DFT results

At the AM05 level, tetragonal Mg₂GeO₄ (magnesium orthogermanate) (space group I4̄2m) (remark: without LO-TO splitting) shows a highest Γ-point phonon frequency of 702 cm⁻¹. As measured, Mg2GeO4 (Fd-3m) has a highest zone-centre phonon of 777 cm⁻¹ (powder, Raman).
At the DFT-PBEsol level, orthorhombic In₂BAs₂Sb (space group Imm2) (remark: without LO-TO splitting) shows a highest Γ-point phonon frequency of 587 cm⁻¹.
According to DFT-HSE06, trigonal Hg₂MgS₃ (space group P3m1) (remark: without LO-TO splitting) has a highest Γ-point phonon frequency of 365 cm⁻¹.
At the DFT-r2SCAN level, tetragonal Zn₂HgCdS₄ (space group P4̄2m) (remark: without LO-TO splitting) shows a highest Γ-point phonon frequency of 306 cm⁻¹.